Computed values

| Crystal | Symmetry | measured | Method | Remark | net magnetic moment μ [μB per atom] |
|---|---|---|---|---|---|
| NaTl2CrF6 | Fm-3m | - | DFT (PBE) | - | 0.30 |
| TlCu2S2 | I4/mmm | - | r2SCAN meta-GGA | - | 0.00 |
| PbFeVO5 | C2/c | - | r2SCAN+U | - | 0.00 |
| K3SbS4 | I-43m | - | DFT (PBE) | - | 0.00 |
| Li2FeCrS4 | P2/m | - | r2SCAN meta-GGA | - | 0.00 |
| Co3NiBeB3 | Pmn21 | - | DFT (PBEsol) | - | 0.00 |
| Pa(BH4)4 | I-42m | - | r2SCAN meta-GGA | the magnetic order is undecided | 0.05 |
| Co6Ga2Se7S2 | F222 | - | r2SCAN meta-GGA | - | 0.00 |
| Ti2Ni5Pt | Cmcm | - | r2SCAN meta-GGA | - | 0.00 |
| CeGa | Cmcm | - | DFT (PBE) | - | 0.53 |
| FrAtBr | P4mm | - | r2SCAN meta-GGA | - | 0.00 |
| ScNbAl6 | P4/mmm | - | r2SCAN meta-GGA | - | 0.00 |
| LiCaF3 | R3c | - | PBE0 | - | 0.00 |
| CuScW2O8 | C2/c | - | HSE06 hybrid DFT | - | 0.00 |
| Sc3MgRu2 | P4/mmm | - | r2SCAN meta-GGA | - | 0.00 |
| RbTlW2O8 | C2/c | - | r2SCANh | - | 0.00 |
| MgZrNi2Sb2 | I-42d | - | r2SCAN meta-GGA | - | 0.00 |
| CaMnCl4 | I4_1/a | - | r2SCAN+U | - | 0.00 |
| CrSBr | Pmmn | saturation moment per atom = 0.9167 μB (orthorhombic layered van der Waals, single crystal, in a saturating field, magnetization) | DFT (PBE) | - | 1.00 |
| RbMgSb | P-6m2 | - | HSEsol | - | 0.00 |
| ScFeCo5P4 | Amm2 | - | r2SCAN meta-GGA | - | 0.27 |
| LiNbN2 | P3m1 | - | r2SCAN meta-GGA | - | 0.00 |
| LiTl2ScCl6 | Fm-3m | - | r2SCAN+rVV10 | - | 0.00 |
| TlAgTeCl6 | P312 | - | r2SCAN+rVV10 | - | 0.00 |
| PdPtAg2 | R-3m | - | r2SCAN meta-GGA | - | 0.00 |
| GdZnTl | P6_3/mmc | - | r2SCAN meta-GGA | - | 2.50 |
| Sr2CaMgSi2 | Pccm | - | r2SCAN meta-GGA | - | 0.00 |
| Cs3LiBS4 | C2/m | - | DFT (PBE) | - | 0.00 |
| ZrMoSb | Pnma | - | r2SCAN meta-GGA | - | 0.00 |
| NiBeSi | P4/nmm | - | r2SCAN meta-GGA | - | 0.00 |
| Li2Cu2GeO5 | C2 | - | r2SCAN meta-GGA | - | 0.00 |
| Rb2NdScSe4 | P-3m1 | - | r2SCAN+rVV10 | 4f moments left out | 0.00 |